Computed values

LiRuF6 (space group P312) / HSE / density: 3.727 g/cm³ / mean distance to the nearest neighbour: 1.885 Å / lattice constant a: 4.953 Å / lattice constant c: 4.656 Å / mean distance from the Li site to its 6 nearest neighbours: 2.096 Å
SrHgSn intermetallic (space group P63mc) / r2SCAN+rVV10+SOC / formation energy: -0.71 eV per atom
Tl2GeCl5Br (space group I4mm) / GGA-PBEsol / volume: 25.8 Å³ per atom
YOF (yttrium oxide fluoride) (space group P4/nmm) / HSE06+BSE / refractive index at 589 nm with excitons: 1.929 [measured: YOF (orthorhombic): refractive index 1.76 (at 589 nm)]
Sc4IrPd3 intermetallic (space group P4/mmm) / HSE (remark: doubtful: it includes the strain energy of another functional's geometry) / formation energy: -1.09 eV per atom
HfSnS4 (hafnium tin sulfide) (space group P-3m1), (1,1) superlattice / rVV10 (remark: doubtful) / mean lattice thermal conductivity at 300 K: 8.021 W/(m K) / mean lattice thermal conductivity at 300 K with a single isotope of each element: 8.131 W/(m K)
Bi4O7 (space group P-1), +1.5% biaxial strain in the (100) plane / r²SCAN / volume: 16.0 Å³ per atom [measured: unstrained Bi4O7 (P-1): volume 15.47 Å³/atom (diffraction)]
Ni2Si3 (space group Immm), with the lattice vectors of Al3Ni2 / PET-OMat-S (machine-learned potential) / lowest optical phonon at the zone centre (negative if imaginary): 64.33 cm⁻¹
AsP6Sb (space group R3) / GGA-PBEsol / calculated smallest direct gap: 0.722 eV
Pd3Cu5 intermetallic (space group Cmmm), +1.6% [001] uniaxial strain / r²SCAN / calculated band gap: 0.00 eV
AgOSeY (space group P4/nmm) / r²SCAN / formation energy: -2.19 eV per atom
Au3In (space group Pm-3m) / DFT-LDA / formation energy: -0.12 eV per atom
KHgSb (potassium mercury antimonide) (space group P63/mmc) / PET-OMAD-S+D3(BJ) (machine-learned potential) / formation energy: -0.35 eV per atom
Ti2CN4 (space group P-3m1) / DD-RSH-CAM / calculated smallest direct gap: 2.962 eV
Sc4PAsBi2 (space group P2/m) / GGA-PBEsol / lowest optical phonon at the zone centre (negative if imaginary): 64.75 cm⁻¹
AgAl4 (space group R-3m) / r²SCAN / lowest optical phonon at the zone centre (negative if imaginary): 74.77 cm⁻¹
In2Al3As2Sb3 (space group Imm2) / r²SCAN (remark: without LO-TO splitting) / highest zone-center phonon frequency: 343 cm⁻¹
Heusler Co2GaMn (space group Fm-3m) / N12 / volume: 11.2 Å³ per atom
LaZn4Pd intermetallic (space group F-43m) / PET-MAD-S 1.6 (machine-learned potential) / lowest optical phonon at the zone centre (negative if imaginary): 42.50 cm⁻¹
BaCa3Pd intermetallic (space group I4mm) / r²SCAN / density: 3.029 g/cm³ / mean distance to the nearest neighbour: 2.900 Å / lattice constant a: 5.802 Å / lattice constant c: 11.86 Å / mean distance from the Ca site to its first shell of neighbours: 2.884 Å
Mg4Bi2O (magnesium bismuth oxide) (space group I4/mmm) / MACE-MPA-0 (machine-learned potential) / volume: 20.3 Å³ per atom
TiGe2 (space group I4/mmm), on the lattice of WGe2 / HSE (remark: without LO-TO splitting) / highest zone-center phonon frequency: 243 cm⁻¹
Be2CdS2Se (space group Imm2), +1.6% [100] uniaxial strain / r²SCAN / lowest optical phonon at the zone centre (negative if imaginary): 87.48 cm⁻¹ / mean electronic relative permittivity: 5.543 / long-wavelength refractive index (mean over directions): 2.354
Ta4CO3 (space group Pm-3m) / HSE / density of states within about 0.4 eV of the Fermi level: 0.426 states/eV per atom
LiMgRhH6 (lithium magnesium rhodium hydride) (space group F-43m) / r²SCAN / static dielectric constant: 14.4
TaNb2Ru6Pt3 intermetallic (space group C2/m) / WC / volume: 14.7 Å³ per atom
Al5Bi2P3 (space group R3m) / HSE / lowest optical phonon at the zone centre (negative if imaginary): 30.06 cm⁻¹
ZrTaV2Ge2 (zirconium tantalum vanadium germanide) (space group P4mm) / RPA@r2SCAN / formation energy: -0.59 eV per atom
InGa2Sb2As (space group Imm2) / DFT-LDA / volume: 27.5 Å³ per atom
NaLiZnS2 (sodium lithium zinc sulfide) (space group P3m1) / r²SCAN / highest zone-centre vibration of the computed cell: 460.4 cm⁻¹
Na2LiTaS4 (sodium lithium tantalum sulfide) (space group P-42m), -2% [100] uniaxial strain / DFT-LDA / volume: 32.8 Å³ per atom
CdZn3S3Te (space group P3m1) / DFT-LDA / volume: 22.1 Å³ per atom